Cd₂SiGeN₄ (P3m1, no. 156) (superlattice period 1 + 1) was studied in DFT (PBEsol), where its V/N equals 12.7 Å³/atom. CdZnSeTe (Pmm2, no. 25) was studied in PET-OMat-S+D3(BJ) (machine-learned potential), where its V/N equals 28.4 Å³/atom. In experiments on Nb3Ga (Pm-3n), the volume is 17.21 Å³/atom (diffraction). A15 Nb₃Ga was studied in DFT (PBEsol), where its V/N equals 16.8 Å³/atom. AlGaN2 (P3m1) (3 + 3 superlattice) was studied in PET-MAD-S 1.6 (machine-learned potential), where its V/N equals 10.9 Å³/atom. WSeTe (P6̄m2, no. 187) was studied in PBE+D3(BJ), where its V/N equals 22.0 Å³/atom. Within revPBE, PdPt (P4/nmm, no. 129) (superlattice period 2 + 2) is found to have a V/N of 15.7 Å³/atom. In the lab, Nb3Ge (Pm-3n) shows a volume of 17.25 Å³/atom (diffraction). A15 Nb₃Ge (Pm3̄n, no. 223) was studied in DFT (PBEsol), where its V/N equals 16.6 Å³/atom. Experimentally, CaBr2 (Pnnm) has a volume of 32.74 Å³/atom (diffraction). CaBr₂ (Fm3̄m, no. 225) was studied in SCAN, where its V/N equals 30.0 Å³/atom.